Relaxed structures from a DFT study of Re on Si's site in ZrSiO4 (I41/amd)

They can include metastable forms and reference structures, such as a clean host or a free molecule. Learned potentials proposed many of the starting structures, and made any amorphous part.

A periodic cell (O64ReSi15Zr16, charge -5), relaxed in r2SCAN with forces of up to 0.16 eV/Å left:
96
Lattice="6.6226 -6.6226 5.988 6.6226 6.6226 5.988 -6.6226 -6.6226 5.988" pbc="T T T"
O 1.261 -1.725 2.588
O -1.146 -1.456 2.663
Zr 2.871 1.571 3.668
Si 0.105 -1.288 3.777
O 1.004 0.33 3.824
O 3.428 -0.49 4.113
O 3.333 -2.91 4.186
O 0.196 -2.67 4.763
Si 3.317 -1.656 5.213
Zr 0.019 -4.999 5.252
O -4.487 -5.039 5.564
O 2.121 -4.957 5.664
O 4.536 -4.976 5.658
O -2.09 -4.885 5.694
O 2.073 1.709 5.717
O 4.571 1.659 5.758
O 2.11 -1.567 6.292
O 4.53 -1.639 6.283
Zr 6.622 -1.597 6.648
Si -3.344 -5.003 6.707
Si 3.332 -4.969 6.737
Zr -0.042 -1.653 6.704
Si 3.318 1.68 6.737
Zr 6.661 5.076 6.735
O 6.73 -3.631 6.903
O 6.71 -6.183 6.969
O 0.015 -3.719 7.141
O 6.595 0.46 7.179
O 6.615 2.902 7.165
O -0.019 -6.134 7.271
O -3.282 -6.245 7.732
O 3.289 -6.191 7.793
O -3.622 -3.801 7.766
O 3.327 -3.741 7.782
O 3.32 0.455 7.821
O 3.329 2.895 7.823
Zr -3.306 -8.299 8.204
Zr 3.38 -8.255 8.234
Zr 3.39 -1.661 8.215
Si 6.63 1.691 8.234
Si -0.042 -4.886 8.282
Re 7.143 -4.728 8.503
O -1.201 -8.243 8.601
O 1.283 -8.197 8.641
O 5.455 -1.869 8.578
O -1.215 -1.705 8.649
O 7.864 -1.57 8.639
O 1.278 -1.7 8.662
O 1.212 -4.883 9.317
O -1.283 -4.842 9.311
O 5.412 1.724 9.313
O 7.868 1.664 9.284
O 5.333 -5.121 9.378
Si 6.773 -2.616 9.352
Si 0.021 -8.214 9.652
Zr 3.383 -4.979 9.748
Si 0.028 -1.662 9.69
Zr 9.938 1.64 9.738
Zr 3.33 1.663 9.713
O 3.337 -9.491 10.135
O 3.352 -2.872 10.129
O 9.91 -2.883 10.125
O 3.404 -0.438 10.127
O 3.318 -7.069 10.182
O 9.985 -0.441 10.167
O 0 -9.447 10.684
O -0.02 -7.002 10.742
O 0.006 -0.403 10.682
O 0.01 -2.837 10.805
O 6.472 -2.78 10.938
O 6.644 -0.28 10.965
O 5.978 -7.126 11.08
Zr 0.015 -11.576 11.233
Si 3.324 -8.298 11.234
Zr 6.545 -5.012 11.191
Zr -0.076 -4.904 11.213
Si 3.355 -1.66 11.196
Si 9.951 -1.685 11.212
O 2.026 -4.985 11.686
O 4.455 -4.908 11.708
O 2.065 -8.209 12.24
O 2.107 -1.667 12.218
O 4.51 -1.66 12.316
O 8.758 -1.668 12.298
O 11.173 -1.676 12.285
O 4.425 -8.518 12.406
Zr 6.632 -1.543 12.615
Si 3.24 -4.979 12.745
O 6.618 -3.711 13.176
O 6.678 -6.215 13.253
O 3.309 -6.214 13.797
O 3.271 -3.77 13.822
Zr 3.266 -8.315 14.231
Si 6.635 -4.927 14.219
O 5.393 -4.944 15.279
O 7.869 -4.909 15.28

A periodic cell (O64ReSi15Zr16, charge -4, atomic moments summing to 0.9 μB), relaxed in r2SCAN with forces of up to 0.13 eV/Å left:
96
Lattice="6.6226 -6.6226 5.988 6.6226 6.6226 5.988 -6.6226 -6.6226 5.988" pbc="T T T"
O 1.262 -1.751 2.585
O -1.138 -1.451 2.656
Zr 2.915 1.587 3.676
Si 0.114 -1.315 3.77
O 1.017 0.338 3.78
O 3.433 -0.469 4.116
O 3.337 -2.896 4.18
O 0.191 -2.688 4.765
Zr 0.03 -5.015 5.245
Si 3.325 -1.646 5.21
O -4.48 -4.978 5.581
O 2.131 -4.957 5.67
O 4.549 -4.964 5.664
O -2.074 -4.93 5.677
O 2.068 1.716 5.696
O 4.541 1.657 5.723
O 2.114 -1.56 6.286
O 4.536 -1.64 6.284
Zr 6.629 -1.597 6.644
Si -3.313 -4.973 6.704
Si 3.343 -4.96 6.743
Zr -0.038 -1.664 6.701
Si 3.307 1.685 6.733
Zr 6.66 5.04 6.73
O 6.755 -3.657 6.902
O 6.71 -6.191 6.968
O -0.002 -3.725 7.143
O 6.596 0.45 7.176
O 6.598 2.887 7.158
O -0.017 -6.14 7.265
O -3.382 -6.207 7.75
O 3.317 -6.173 7.814
O -3.446 -3.77 7.778
O 3.328 -3.738 7.798
O 3.314 0.461 7.811
O 3.328 2.898 7.818
Zr -3.307 -8.295 8.203
Zr 3.38 -8.25 8.234
Zr 3.374 -1.651 8.209
Si 6.629 1.68 8.235
Si -0.058 -4.895 8.276
Re 7.016 -4.783 8.47
O -1.203 -8.237 8.601
O 1.284 -8.199 8.646
O 5.448 -1.868 8.576
O 7.866 -1.648 8.628
O -1.213 -1.699 8.655
O 1.274 -1.708 8.654
O -1.297 -4.874 9.313
O 1.196 -4.886 9.318
O 5.411 1.709 9.309
O 7.869 1.662 9.282
Si 6.735 -2.612 9.362
O 5.344 -5.053 9.456
Si 0.02 -8.219 9.653
Si 0.031 -1.668 9.691
Zr 9.936 1.646 9.742
Zr 3.337 1.671 9.713
Zr 3.317 -4.964 9.769
O 3.361 -9.478 10.132
O 3.35 -2.869 10.139
O 9.886 -2.892 10.138
O 3.379 -0.432 10.12
O 3.32 -7.049 10.182
O 9.982 -0.443 10.165
O -0.006 -9.452 10.688
O -0.016 -7.007 10.746
O 0.026 -0.414 10.692
O 0.006 -2.85 10.8
O 6.469 -2.8 10.944
O 6.668 -0.3 10.955
O 6.014 -7.125 11.064
Zr 0.022 -11.583 11.204
Si 3.33 -8.283 11.231
Zr 6.548 -5.03 11.233
Zr -0.089 -4.917 11.214
Si 9.946 -1.681 11.215
Si 3.348 -1.646 11.197
O 2.024 -4.973 11.679
O 4.447 -4.92 11.716
O 2.068 -8.22 12.237
O 2.102 -1.671 12.222
O 8.76 -1.657 12.31
O 11.175 -1.676 12.281
O 4.504 -1.619 12.318
O 4.439 -8.464 12.397
Zr 6.635 -1.544 12.617
Si 3.234 -4.974 12.752
O 6.681 -6.213 13.242
O 6.619 -3.716 13.177
O 3.286 -6.206 13.805
O 3.272 -3.761 13.823
Zr 3.284 -8.307 14.228
Si 6.636 -4.932 14.221
O 5.395 -4.957 15.28
O 7.869 -4.916 15.282

A periodic cell (O64ReSi15Zr16, charge +3), relaxed in r2SCAN:
96
Lattice="6.6226 -6.6226 5.988 6.6226 6.6226 5.988 -6.6226 -6.6226 5.988" pbc="T T T"
O 1.197 -1.614 2.647
O -1.231 -1.68 2.666
Si -0.011 -1.641 3.739
Zr 3.49 1.658 3.776
O 3.307 -2.874 4.167
O 3.308 -0.423 4.177
O 0.001 -0.353 4.746
O -0.011 -2.848 4.823
Zr -0.034 -4.962 5.246
Si 3.303 -1.653 5.24
O -2.246 -4.965 5.62
O 2.109 1.661 5.646
O 2.065 -4.959 5.674
O 4.53 -4.975 5.662
O 4.57 1.652 5.685
O -4.843 -4.951 6.069
O 2.081 -1.654 6.312
O 4.533 -1.636 6.306
Si 3.29 -4.965 6.731
Zr -0.01 -1.674 6.737
Zr 6.618 -1.495 6.707
Si 3.319 1.658 6.728
Zr 6.617 4.809 6.708
Si -3.374 -4.961 6.787
O -0.035 -6.175 7.137
O -0.039 -3.749 7.141
O 6.343 -3.616 7.141
O 6.385 -6.317 7.166
O 6.646 0.468 7.166
O 6.63 2.844 7.161
O 3.335 -6.172 7.821
O 3.343 -3.755 7.819
O 3.313 0.444 7.802
O 3.321 2.873 7.801
O -3.272 -6.181 7.853
O -3.251 -3.744 7.853
Zr -3.311 -8.278 8.238
Zr 3.297 -8.276 8.229
Si 0.001 -4.964 8.201
Re 6.638 -4.954 8.185
Zr 3.296 -1.651 8.229
Si 6.629 1.658 8.261
O -1.222 -8.272 8.65
O 1.211 -8.251 8.646
O 1.21 -1.675 8.648
O 7.815 -1.721 8.634
O -1.221 -1.646 8.651
O 5.391 -1.617 8.655
O -1.163 -4.971 9.324
O 1.212 -4.962 9.279
O 7.99 -4.927 9.26
O 5.401 1.656 9.308
O 7.824 1.668 9.336
O 5.36 -4.962 9.354
Si -0.004 -8.27 9.718
Si -0.005 -1.655 9.72
Si 6.61 -1.665 9.728
Zr 3.352 1.659 9.673
Zr 9.889 1.658 9.725
Zr 3.18 -4.963 9.751
O 3.257 -9.515 10.16
O 3.306 -7.053 10.156
O 3.308 -2.872 10.154
O 9.945 -2.883 10.168
O 3.253 -0.41 10.161
O 9.915 -0.433 10.152
O -0.007 -9.487 10.797
O 0.005 -7.035 10.786
O 0 -2.894 10.785
O 6.606 -2.942 10.75
O 6.626 -0.451 10.804
O -0.003 -0.441 10.804
Zr -0.071 -11.586 11.057
Si 3.299 -8.284 11.226
Zr 0.018 -4.965 11.22
Si 9.926 -1.652 11.228
Si 3.298 -1.642 11.225
Zr 6.629 -4.962 11.4
O 2.081 -4.961 11.652
O 4.53 -4.966 11.665
O 2.075 -8.286 12.3
O 4.528 -8.263 12.29
O 4.527 -1.656 12.29
O 8.704 -1.658 12.3
O 11.156 -1.657 12.295
O 2.074 -1.645 12.299
Si 3.306 -4.964 12.734
Zr 6.613 -1.629 12.723
O 6.656 -6.183 13.168
O 6.654 -3.743 13.172
O 3.277 -6.182 13.801
O 3.284 -3.746 13.801
Zr 3.312 -8.273 14.227
Si 6.643 -4.964 14.231
O 5.392 -4.967 15.253
O 7.844 -4.964 15.326

A periodic cell (O64ReSi15Zr16, charge -1, atomic moments summing to 1.8 μB), relaxed in r2SCAN with forces of up to 0.13 eV/Å left:
96
Lattice="6.6226 -6.6226 5.988 6.6226 6.6226 5.988 -6.6226 -6.6226 5.988" pbc="T T T"
O -1.202 -1.602 2.653
O 1.227 -1.61 2.701
Si -0.008 -1.63 3.754
Zr 3.289 1.645 3.814
O 3.323 -2.881 4.195
O 3.35 -0.444 4.184
O -0.005 -2.884 4.799
O -0.092 -0.476 4.893
Zr 0 -4.968 5.257
Si 3.313 -1.656 5.255
O 4.497 -5.054 5.626
O -4.492 -4.879 5.618
O -2.083 -4.964 5.711
O 2.085 -4.969 5.71
O 4.551 1.654 5.697
O 2.12 1.691 5.806
O 2.087 -1.649 6.314
O 4.524 -1.621 6.326
Zr -0.014 -1.677 6.733
Zr 6.614 -1.66 6.69
Zr 6.634 4.988 6.694
O 6.875 -6.211 6.841
Si -3.337 -4.961 6.756
Si 3.336 -4.976 6.758
O 6.396 -3.708 6.829
Si 3.363 1.665 6.806
O 0.004 -6.179 7.16
O -0.004 -3.755 7.163
O 6.611 0.439 7.185
O 6.629 2.883 7.188
O -3.359 -6.194 7.81
O 3.358 -3.742 7.814
O 3.349 -6.172 7.858
O -3.364 -3.765 7.856
O 3.365 0.435 7.86
O 3.389 2.892 7.861
Zr -3.316 -8.273 8.248
Zr 3.332 -8.257 8.248
Si -0.005 -4.968 8.244
Zr 3.317 -1.662 8.249
Re 6.608 -4.95 8.25
Si 6.622 1.66 8.253
O -1.22 -8.217 8.632
O 1.237 -8.197 8.636
O -1.237 -1.731 8.639
O 1.22 -1.71 8.637
O 7.828 -1.691 8.64
O 5.398 -1.706 8.684
O -1.227 -4.977 9.309
O 1.217 -4.957 9.312
O 5.41 1.658 9.336
O 7.833 1.654 9.336
Si 0.008 -8.222 9.689
O 7.866 -5.23 9.659
O 5.364 -4.734 9.67
Si -0.009 -1.709 9.693
Si 6.632 -1.681 9.739
Zr 3.315 -4.959 9.807
Zr 9.914 1.641 9.769
Zr 3.331 1.669 9.765
O 3.34 -9.473 10.153
O 3.321 -7.046 10.191
O 3.275 -2.869 10.172
O 9.923 -2.888 10.188
O 9.913 -0.46 10.156
O 3.304 -0.433 10.182
O 0.027 -9.467 10.684
O -0.031 -0.466 10.695
O -0.003 -7.034 10.799
O 0.001 -2.898 10.799
O 6.623 -0.43 10.788
O 6.714 -2.841 10.872
Zr 0.003 -11.589 11.14
Si 3.31 -8.277 11.243
Zr -0.005 -4.963 11.243
Si 3.311 -1.658 11.243
Si 9.937 -1.659 11.243
Zr 6.622 -4.971 11.346
O 2.065 -4.963 11.687
O 4.499 -5.002 11.801
O 2.078 -8.288 12.293
O 4.505 -8.304 12.335
O 2.1 -1.693 12.314
O 4.537 -1.667 12.301
O 8.739 -1.633 12.331
O 11.167 -1.647 12.297
Zr 6.637 -1.636 12.718
Si 3.254 -4.976 12.796
O 6.623 -6.208 13.202
O 6.622 -3.725 13.203
O 3.226 -6.205 13.85
O 3.253 -3.748 13.853
Zr 3.289 -8.3 14.238
Si 6.622 -4.966 14.237
O 5.38 -4.972 15.272
O 7.864 -4.966 15.272

A periodic cell (O64ReSi15Zr16, charge -2, atomic moments summing to 2.6 μB), relaxed in r2SCAN with forces of up to 0.40 eV/Å left:
96
Lattice="6.6226 -6.6226 5.988 6.6226 6.6226 5.988 -6.6226 -6.6226 5.988" pbc="T T T"
O -1.161 -1.828 2.652
O 1.276 -1.669 2.677
Si 0.038 -1.673 3.724
Zr 3.289 1.686 3.764
O 3.374 -2.848 4.151
O 3.327 -0.413 4.169
O 0.03 -2.865 4.828
O 0.028 -0.437 4.786
Zr -0.003 -4.947 5.223
Si 3.332 -1.634 5.23
O -4.493 -4.911 5.638
O 2.071 -4.792 5.559
O 4.494 -5.043 5.724
O -2.081 -4.947 5.668
O 2.167 1.69 5.723
O 4.582 1.68 5.693
O 2.11 -1.639 6.3
O 4.536 -1.633 6.315
Si 3.198 -4.97 6.714
Si -3.307 -4.942 6.74
Zr 6.638 -1.68 6.723
Zr 0.008 -1.63 6.714
Zr 6.659 5 6.701
Si 3.38 1.71 6.779
O 6.816 -6.27 7.019
O 6.683 -3.676 7.09
O 6.654 2.866 7.13
O -0.025 -6.158 7.152
O -0.001 -3.725 7.161
O 6.634 0.427 7.166
O 2.711 -6.197 7.634
O -3.32 -6.171 7.795
O 3.323 -3.755 7.797
O -3.268 -3.721 7.806
O 3.357 0.468 7.829
O 3.371 2.937 7.834
Zr -3.281 -8.252 8.216
Zr 3.368 -8.118 8.238
Si -0.014 -4.945 8.233
Zr 3.331 -1.637 8.229
Si 6.643 1.663 8.211
Re 6.159 -4.974 8.515
O 1.234 -8.313 8.636
O -1.207 -1.651 8.627
O 1.242 -1.677 8.637
O -1.203 -8.229 8.656
O 4.71 -6.069 8.734
O 7.866 -1.652 8.683
O 5.417 -1.634 8.669
O -1.233 -4.968 9.3
O 1.177 -4.883 9.34
O 5.434 1.668 9.303
O 7.872 1.678 9.261
O 7.921 -4.819 9.406
Si 0.027 -8.272 9.717
Zr 3.267 -4.973 9.725
Si 0.013 -1.659 9.697
Si 6.64 -1.637 9.739
Zr 3.324 1.706 9.728
Zr 9.955 1.684 9.715
O 3.348 -2.848 10.13
O 3.35 -9.476 10.164
O 3.092 -7.065 10.2
O 10.028 -2.836 10.16
O 3.323 -0.412 10.152
O 9.904 -0.405 10.152
O 0.027 -0.424 10.726
O -0.002 -9.495 10.774
O 0.038 -7.052 10.789
O -0.018 -2.859 10.787
O 6.662 -0.396 10.789
O 6.621 -2.812 10.854
Si 3.284 -8.276 11.24
Zr 0.013 -4.958 11.23
Zr 6.731 -4.919 11.241
Si 3.347 -1.64 11.211
Si 9.951 -1.622 11.23
Zr 0.024 -11.603 11.302
O 4.542 -4.987 11.576
O 2.095 -4.936 11.681
O 2.106 -8.314 12.346
O 4.537 -8.229 12.272
O 2.134 -1.69 12.282
O 8.722 -1.732 12.27
O 4.562 -1.615 12.288
O 11.159 -1.52 12.311
Si 3.36 -4.956 12.695
Zr 6.661 -1.64 12.738
O 6.636 -6.191 13.185
O 6.586 -3.723 13.195
O 3.349 -6.173 13.776
O 3.39 -3.735 13.773
Zr 3.32 -8.266 14.224
Si 6.629 -4.958 14.245
O 5.412 -4.972 15.324
O 7.868 -4.947 15.291

A periodic cell (O64ReSi15Zr16, charge -2, atomic moments summing to 2.7 μB), relaxed in r2SCAN with forces of up to 0.13 eV/Å left:
96
Lattice="6.6226 -6.6226 5.988 6.6226 6.6226 5.988 -6.6226 -6.6226 5.988" pbc="T T T"
O 1.214 -1.65 2.649
O -1.229 -1.646 2.716
Si 0.022 -1.645 3.75
Zr 3.267 1.669 3.805
O 3.289 -2.854 4.155
O 3.305 -0.431 4.199
O 0.013 -2.898 4.8
O 0.156 -0.498 4.89
Si 3.329 -1.662 5.25
Zr 0.009 -4.981 5.25
O -4.472 -5.135 5.608
O 4.489 -4.822 5.609
O -2.073 -4.986 5.703
O 2.088 -4.974 5.703
O 4.556 1.651 5.694
O 2.122 1.586 5.801
O 2.135 -1.702 6.344
O 4.556 -1.686 6.305
Zr 0.037 -1.684 6.729
Zr 6.659 -1.72 6.697
Zr 6.603 5.007 6.697
O 6.183 -6.255 6.825
Si -3.327 -4.994 6.751
Si 3.343 -4.967 6.751
O 7.07 -3.706 6.83
Si 3.367 1.626 6.798
O 0.006 -6.192 7.161
O 0.01 -3.768 7.163
O 6.642 0.417 7.18
O 6.619 2.867 7.178
O 3.342 -6.22 7.782
O -3.327 -3.742 7.783
O -3.326 -6.185 7.854
O 3.342 -3.778 7.855
O 3.395 0.399 7.854
O 3.354 2.851 7.861
Zr -3.331 -8.262 8.247
Zr 3.318 -8.294 8.243
Si 0.008 -4.981 8.249
Re 6.63 -4.984 8.239
Zr 3.351 -1.7 8.245
Si 6.631 1.643 8.24
O 1.219 -8.258 8.631
O -1.233 -8.214 8.633
O -1.2 -1.702 8.631
O 1.252 -1.746 8.632
O 5.428 -1.696 8.636
O 7.87 -1.692 8.705
O -1.216 -4.969 9.311
O 1.231 -4.993 9.312
O 5.419 1.641 9.327
O 7.843 1.647 9.326
Si -0.009 -8.243 9.691
O 5.355 -5.406 9.655
O 7.906 -4.555 9.653
Si 0.027 -1.717 9.691
Si 6.619 -1.693 9.738
Zr 3.369 -5.009 9.793
Zr 3.336 1.614 9.758
Zr 9.928 1.669 9.762
O 3.354 -0.485 10.143
O 3.298 -9.535 10.198
O 3.251 -7.104 10.152
O 3.334 -2.907 10.187
O 10.014 -2.858 10.15
O 9.966 -0.426 10.2
O -0.054 -9.488 10.688
O 0.077 -0.473 10.689
O 0.016 -7.055 10.796
O 0.002 -2.906 10.795
O 6.625 -0.439 10.787
O 6.483 -2.84 10.879
Zr 0.007 -11.603 11.185
Si 3.322 -8.294 11.239
Zr 0.008 -4.981 11.242
Si 3.313 -1.677 11.239
Si 9.941 -1.669 11.239
Zr 6.632 -4.98 11.289
O 2.083 -4.988 11.684
O 4.516 -4.926 11.789
O 4.562 -8.271 12.283
O 2.131 -8.217 12.325
O 2.085 -1.653 12.294
O 8.699 -1.694 12.28
O 11.132 -1.748 12.325
O 4.506 -1.638 12.332
Zr 6.606 -1.653 12.718
Si 3.272 -4.965 12.787
O 6.633 -6.217 13.189
O 6.628 -3.743 13.19
O 3.284 -6.19 13.849
O 3.248 -3.738 13.844
Zr 3.322 -8.289 14.234
Si 6.632 -4.981 14.232
O 5.394 -4.982 15.275
O 7.869 -4.98 15.275

A periodic cell (O64ReSi15Zr16, charge -2, atomic moments summing to 1 μB), relaxed in r2SCAN with forces of up to 0.45 eV/Å left:
96
Lattice="6.6226 -6.6226 5.988 6.6226 6.6226 5.988 -6.6226 -6.6226 5.988" pbc="T T T"
O -1.163 -1.866 2.663
O 1.265 -1.64 2.674
Si 0.033 -1.677 3.73
Zr 3.312 1.689 3.768
O 3.354 -2.842 4.148
O 3.33 -0.409 4.168
O 0.04 -2.87 4.833
O 0.016 -0.446 4.797
Zr -0.013 -4.954 5.222
Si 3.327 -1.631 5.23
O 2.054 -4.806 5.543
O 4.476 -5.014 5.704
O -4.52 -4.934 5.662
O -2.093 -4.949 5.67
O 2.184 1.683 5.729
O 4.6 1.687 5.687
O 2.105 -1.625 6.297
O 4.537 -1.635 6.307
Si 3.181 -4.968 6.7
Si -3.317 -4.943 6.745
Zr 6.637 -1.653 6.715
Zr 0.011 -1.645 6.726
Zr 6.645 4.996 6.715
Si 3.403 1.709 6.781
O 6.644 -6.24 7.058
O 6.677 -3.664 7.113
O 6.659 2.874 7.131
O -0.018 -6.165 7.151
O 0.002 -3.733 7.157
O 6.639 0.435 7.156
O 2.722 -6.219 7.596
O -3.323 -6.167 7.808
O -3.275 -3.721 7.808
O 3.275 -3.744 7.765
O 3.37 0.466 7.829
O 3.377 2.934 7.839
Zr -3.284 -8.25 8.22
Zr 3.38 -8.11 8.24
Si 0.017 -4.95 8.238
Zr 3.328 -1.645 8.228
Si 6.638 1.667 8.207
Re 6.169 -4.926 8.529
O 1.237 -8.312 8.632
O 1.239 -1.665 8.643
O -1.203 -1.641 8.641
O 5.419 -1.615 8.646
O -1.2 -8.237 8.654
O 4.737 -6.11 8.677
O 7.866 -1.643 8.682
O -1.214 -4.97 9.295
O 1.21 -4.878 9.333
O 5.433 1.662 9.304
O 7.865 1.671 9.257
O 7.915 -4.797 9.434
Si 0.033 -8.273 9.715
Zr 3.407 -4.974 9.698
Si 0.017 -1.645 9.711
Si 6.63 -1.636 9.726
Zr 3.317 1.703 9.728
Zr 9.945 1.685 9.713
O 3.365 -2.828 10.124
O 10.03 -2.838 10.15
O 3.335 -9.49 10.181
O 3.139 -7.071 10.195
O 3.32 -0.401 10.157
O 9.905 -0.407 10.157
O -0.001 -9.491 10.781
O 0.044 -7.052 10.785
O 6.555 -2.873 10.77
O -0.012 -2.847 10.796
O 0.039 -0.414 10.751
O 6.651 -0.423 10.801
Si 3.292 -8.278 11.242
Zr 0.055 -4.949 11.21
Si 3.342 -1.632 11.212
Si 9.941 -1.632 11.227
Zr -0.002 -11.594 11.303
Zr 6.751 -4.959 11.276
O 4.57 -4.988 11.608
O 2.11 -4.934 11.681
O 8.694 -1.761 12.24
O 2.107 -8.301 12.345
O 4.54 -8.24 12.284
O 2.125 -1.663 12.286
O 4.555 -1.615 12.294
O 11.147 -1.549 12.309
Si 3.362 -4.954 12.697
Zr 6.654 -1.646 12.735
O 6.646 -6.195 13.197
O 6.6 -3.729 13.186
O 3.353 -6.17 13.783
O 3.383 -3.731 13.776
Zr 3.323 -8.262 14.227
Si 6.633 -4.956 14.25
O 5.412 -4.964 15.323
O 7.865 -4.944 15.299

A periodic cell (O64ReSi15Zr16, charge -3, atomic moments summing to 1.9 μB), relaxed in r2SCAN with forces of up to 0.24 eV/Å left:
96
Lattice="6.6226 -6.6226 5.988 6.6226 6.6226 5.988 -6.6226 -6.6226 5.988" pbc="T T T"
O 1.19 -1.592 2.69
O -1.274 -1.628 2.796
Si 0.004 -1.67 3.788
Zr 3.314 1.684 3.791
O 3.129 -2.756 4.064
O 3.318 -0.383 4.217
O 0.038 -2.913 4.833
O 0.112 -0.506 4.915
Si 3.312 -1.646 5.233
Zr 0.103 -4.995 5.274
O 4.429 -4.323 5.411
O -4.438 -4.984 5.608
O 2.22 -5.091 5.722
O -2.015 -4.973 5.706
O 4.544 1.676 5.697
O 2.111 1.672 5.758
O 4.553 -1.65 6.278
O 2.139 -1.722 6.36
O 5.218 -5.941 6.701
Si 3.625 -5.072 6.714
Si -3.277 -4.944 6.736
Zr 6.66 -1.661 6.69
Zr 0.04 -1.668 6.77
Si 3.346 1.645 6.789
O 6.895 -3.699 6.93
Zr 6.534 5.476 6.875
O 0.016 -6.195 7.172
O 0.064 -3.759 7.182
O 6.648 0.434 7.205
O 6.643 2.907 7.183
O -3.309 -6.15 7.829
O -3.288 -3.713 7.799
O 3.37 0.394 7.822
O 3.142 -6.224 7.875
O 3.538 -3.842 7.854
O 3.323 2.851 7.871
Re 6.625 -5.282 8.059
Zr -3.366 -8.23 8.221
Zr 3.357 -1.724 8.234
Si 6.634 1.693 8.239
Zr 3.281 -8.271 8.262
Si 0.024 -4.979 8.258
O -1.255 -8.213 8.648
O 1.188 -8.246 8.621
O 5.443 -1.717 8.627
O 7.886 -1.66 8.702
O -1.178 -1.613 8.652
O 1.258 -1.643 8.673
O -1.223 -4.974 9.287
O 1.229 -4.962 9.33
O 5.429 1.655 9.338
O 7.846 1.657 9.345
O 5.349 -5.385 9.54
O 7.916 -4.907 9.487
Si -0.02 -8.185 9.701
Si 6.637 -1.689 9.726
Zr 9.937 1.743 9.749
Zr 3.32 -5.016 9.753
Si 0.031 -1.647 9.756
Zr 3.338 1.637 9.758
O 3.36 -0.466 10.14
O 3.31 -9.511 10.193
O 3.232 -7.085 10.202
O 3.29 -2.891 10.179
O 9.976 -2.844 10.159
O 10.028 -0.407 10.213
O 0.029 -9.409 10.726
O -0.007 -2.926 10.698
O 0.009 -6.988 10.794
O 6.565 -2.897 10.802
O 6.612 -0.463 10.797
O 0.033 -0.409 10.797
Zr -0.067 -11.509 11.234
Zr 6.64 -5.003 11.239
Si 3.275 -1.655 11.24
Si 3.324 -8.295 11.258
Zr 0.013 -4.87 11.28
Si 9.95 -1.651 11.259
O 2.101 -4.97 11.674
O 4.546 -4.944 11.743
O 2.133 -8.251 12.346
O 4.569 -8.277 12.3
O 4.505 -1.664 12.303
O 8.679 -1.69 12.269
O 2.061 -1.564 12.311
O 11.111 -1.752 12.376
Zr 6.601 -1.666 12.714
Si 3.301 -4.956 12.759
O 6.678 -6.193 13.157
O 6.628 -3.736 13.163
O 3.289 -6.184 13.816
O 3.269 -3.717 13.801
Si 6.644 -4.968 14.223
Zr 3.341 -8.254 14.254
O 5.376 -5.001 15.211
O 7.862 -4.961 15.281

A periodic cell (O64ReSi15Zr16, charge -3, atomic moments summing to 1.8 μB), relaxed in r2SCAN with forces of up to 0.29 eV/Å left:
96
Lattice="6.6226 -6.6226 5.988 6.6226 6.6226 5.988 -6.6226 -6.6226 5.988" pbc="T T T"
O -1.229 -1.693 2.695
O 1.223 -1.641 2.714
Si -0.008 -1.663 3.764
Zr 3.246 1.63 3.769
O 3.247 -2.896 4.184
O 3.393 -0.466 4.165
O 0.027 -2.909 4.809
O -0.036 -0.498 4.888
Zr -0.032 -4.979 5.23
Si 3.299 -1.666 5.248
O 2.039 -5.17 5.55
O -4.533 -5.009 5.658
O -2.112 -4.985 5.677
O 4.45 -4.9 5.71
O 2.147 1.632 5.737
O 4.57 1.64 5.697
O 4.516 -1.755 6.315
O 2.068 -1.501 6.272
Si -3.338 -4.986 6.748
Si 3.158 -4.951 6.713
Zr 6.636 -1.689 6.7
Zr 6.614 5.02 6.743
Zr 0.028 -1.67 6.766
Si 3.37 1.61 6.785
O 6.715 -3.656 7.01
O 6.633 0.458 7.132
O -0.02 -6.2 7.166
O 6.62 -6.231 7.154
O -0.062 -3.774 7.156
O 6.615 2.904 7.175
O 2.642 -3.661 7.508
O -3.302 -6.209 7.808
O 3.26 -6.169 7.785
O -3.344 -3.757 7.804
O 3.36 0.39 7.849
O 3.338 2.857 7.833
Zr 3.314 -8.274 8.239
Zr 3.371 -1.847 8.238
Si 6.616 1.661 8.21
Zr -3.325 -8.281 8.25
Si -0.013 -4.982 8.252
O -1.227 -8.268 8.632
O 1.222 -8.25 8.633
Re 6.074 -4.942 8.583
O 4.637 -3.765 8.611
O -1.218 -1.691 8.674
O 1.223 -1.623 8.652
O 7.881 -1.647 8.676
O 5.445 -1.438 8.653
O -1.247 -4.961 9.304
O 1.187 -5.032 9.34
O 7.846 1.643 9.26
O 5.412 1.656 9.311
O 7.885 -5.102 9.42
Si -0.004 -8.262 9.696
Zr 3.426 -4.965 9.742
Si 0.016 -1.646 9.733
Si 6.639 -1.631 9.719
Zr 3.295 1.605 9.73
Zr 9.927 1.632 9.731
O 3.341 -7.11 10.136
O 9.978 -0.463 10.145
O 3.297 -9.535 10.166
O 3.119 -2.867 10.22
O 9.933 -2.892 10.166
O 3.315 -0.44 10.19
O 0.01 -9.502 10.71
O -0.025 -7.067 10.788
O 0.017 -2.864 10.804
O 6.615 -2.857 10.791
O -0.016 -0.424 10.794
O 6.635 -0.438 10.822
Si 3.331 -8.305 11.223
Zr 0.021 -4.963 11.219
Zr 6.694 -5.01 11.217
Si 9.934 -1.672 11.227
Zr -0.02 -11.556 11.333
Si 3.267 -1.648 11.252
O 4.541 -4.95 11.646
O 2.083 -4.997 11.702
O 2.116 -8.253 12.292
O 4.542 -8.322 12.305
O 4.514 -1.689 12.292
O 8.709 -1.672 12.289
O 11.136 -1.664 12.313
O 2.085 -1.62 12.359
Si 3.327 -4.975 12.724
Zr 6.611 -1.669 12.708
O 6.568 -6.206 13.21
O 6.616 -3.735 13.194
O 3.358 -6.199 13.797
O 3.322 -3.754 13.801
Zr 3.323 -8.303 14.217
Si 6.606 -4.968 14.255
O 5.386 -4.955 15.33
O 7.844 -4.978 15.3
